formula  symmetry  system  experiment  theory  remark  result
Ti$_4$SnGeAs$_2$Te$_4$  I$\bar{4}$2m  6 GPa  -  BEEF-vdW  -  N(E) within ~0.4 eV of E$_F$ 0.551 states/eV per atom
Y$_6$WO$_{12}$  R$\bar{3}$  +2.4% axial strain in the [0001] direction  -  r²SCAN  without LO-TO splitting  maximum zone-center phonon frequency (no LO-TO splitting) 781 1/cm
CrB2  P63/mmc  -  CrB2 (P6/mmm): volume 7.82 Å³/atom (diffraction)  r2SCAN-L  -  atomic volume 8 A^3/atom
MgAgSe$_2$O$_6$  C2/m  -  -  SevenNet-l3i5 (machine-learned potential)  -  atomic volume 16 A^3/atom
GaS  R$\bar{3}$m  -1.5% axial strain in the [0001] direction  GaS (3-layer polytype, R-3m): band gap 2.55 eV (film, room-temperature photoluminescence)  GW (G0W0@HSE06)  -  theoretical VBM–CBM gap 2.6 eV
AgNi$_2$Au$_2$Sn  Imm2  -  -  PBEsol  doubtful: the cell and its end members may not have kept one structure  mixing energy relative to AgNi$_4$Sn and AgAu$_4$Sn in the F$\bar{4}$3m structure 34.96 meV per atom
Pb$_4$As$_2$ClBr  P2/m  -  -  SevenNet-l3i5 (machine-learned potential)  -  lowest Γ-point phonon frequency excluding acoustic modes (imaginary reported as negative) 26.18 1/cm
SrMgRh2Ge2  P-3m1  -  -  PET-OMat-S (machine-learned potential)  without LO-TO splitting  maximum zone-center phonon frequency (no LO-TO splitting) 311 1/cm
SnPb4Si3  Amm2  -  -  PBEsol  -  N(E) within ~0.4 eV of E$_F$ 0.388 states/eV per atom; largest normal-mode wavenumber at the simulation cell's Brillouin-zone center 446.2 1/cm
NiSn  P6$_3$/mmc  -  -  PBEsol  -  N(E) within ~0.2 eV of E$_F$ 0.522 states/eV per atom; avg. Fermi velocity v$_F$ 6.932 10⁵ m/s
Sc$_2$GeS$_4$  R$\bar{3}$m  -  -  BEEF-vdW  -  ΔH$_f$ -0.8 eV/atom
MgCdInBi  Pmmm  -2.4% strain along the [001] axis, no transverse cell relaxation  -  r2SCAN+SOC  -  N(E) within ~0.2 eV of E$_F$ 0.375 states/eV per atom; avg. Fermi velocity v$_F$ 9.532 10⁵ m/s
Ca3SbBr2Cl  P4/mmm  -  -  PBEsol  -  effective mass of electrons 0.37 m₀
Ca$_2$ICl$_3$  Cm  -  -  r2SCAN+rVV10  -  mixing energy relative to CaI$_2$ and CaCl$_2$ in the R$\bar{3}$m structure 15.79 meV per atom
Nb2PbC  P63/mmc  -  -  PET-OMat-S (machine-learned potential)  -  shear modulus (VRH average) 71.13 GPa; isotropic Young's modulus in the Voigt–Reuss–Hill (VRH) scheme 180.6 GPa; C$_{11}$ 236.2 GPa; C$_{12}$ 73.56 GPa; C$_{13}$ 91.73 GPa; C$_{33}$ 192.2 GPa
PtZnIn  F$\bar{4}$3m  -  -  HSE06  -  ΔH$_f$ -0.5 eV/atom
Ag$_2$CdSiS$_3$Te  Cm  -  -  PBEsol  -  hole effective mass (harmonic mean over directions) 0.686 m₀; shear modulus (VRH average) 16.83 GPa; isotropic Young's modulus in the Voigt–Reuss–Hill (VRH) scheme 45.78 GPa; Poisson's ratio (Hill) 0.360; longitudinal sound speed in the polycrystalline material 3.868 km s⁻¹
Zn$_2$HgSeTe$_2$  Cm  -  -  PBEsol  without LO-TO splitting  maximum zone-center phonon frequency (no LO-TO splitting) 208 1/cm
InGaAl2N4  R-3m, No. 166  external pressure of 5 GPa  -  PET-OMAD-S (machine-learned potential)  -  mean phonon thermal conductivity κ$_{ph}$ at a temperature of 300 K 12.51 W m⁻¹ K⁻¹; 300 K lattice thermal conductivity (LTC) transverse to the c axis 14.40 W m⁻¹ K⁻¹; κ$_L$,c(300 K) 8.721 W m⁻¹ K⁻¹; orientation-averaged phonon thermal conductivity at 300 K for isotopically pure material 12.56 W m⁻¹ K⁻¹
TaCuSn  P6$_3$/mmc  -  -  PBEsol  -  theoretical VBM–CBM gap 0.0 eV
TiZrW$_2$N$_4$  Amm2  -  -  PBEsol+DMFT  -  largest long-lived d-shell local moment in the paramagnetic state 0.044 μB; largest equal-time local magnetic moment of any d shell 1.441 μB; quasiparticle mass enhancement 1.057
AgGaCl$_3$Br  P1  -2% axial strain in the [100] direction  -  PET-OMAD-S (machine-learned potential)  -  atomic volume 29 A^3/atom
hexagonal CdS  -  (11$\bar{2}$0) in-plane biaxial strain of +0.5%  unstrained CdS (P63mc): volume 25.12 Å³/atom (diffraction)  LDA  -  atomic volume 24 A^3/atom
Mg$_4$RhCu  I422  sheared by +2.25% between the [110] and [001] axes  -  revTPSS  -  N(E) within ~0.2 eV of E$_F$ 0.243 states/eV per atom
SnSe  Fmm2  -  -  rVV10  -  N(E) within ~0.2 eV of E$_F$ 0.062 states/eV per atom
SnAs$_3$  Pmm2  -  -  WC  -  N(E) within ~0.2 eV of E$_F$ 0.479 states/eV per atom
MnHfN$_2$  P3m1  -  -  HSE06  doubtful: a missing or small moment may come from starting with too little spin, or none  lowest Γ-point phonon frequency excluding acoustic modes (imaginary reported as negative) 187.7 1/cm
FrRbTiCl$_6$  F$\bar{4}$3m  -  -  HSE06  -  atomic volume 32 A^3/atom
AlB$_3$P$_2$As$_2$  P3m1  (0001) in-plane biaxial strain of -1%  -  r²SCAN  -  lattice parameter a 3.371 Å; lattice constant c 11.69 Å; crystal density 3.913 g/cm^3; ⟨d$_{NN}$⟩ 2.054 Å; shortest B nearest-neighbour distance 1.978 Å; largest B–ligand distance in the first coordination shell 2.079 Å
chalcopyrite AgAlSe$_2$  I$\bar{4}$2d  -  volume 23.83 Å³/atom (diffraction)  MS2  -  atomic volume 24 A^3/atom
Ba3SrCa2S6  Cm  -  -  PET-OMat-S (machine-learned potential)  -  atomic volume 29 A^3/atom
wurtzite ZnS  P63mc  -  ZnS (F-43m): static permittivity 8.9 (300 K, oscillator fit to infrared reflectivity)  r²SCAN  -  static dielectric constant ε$_0$ 8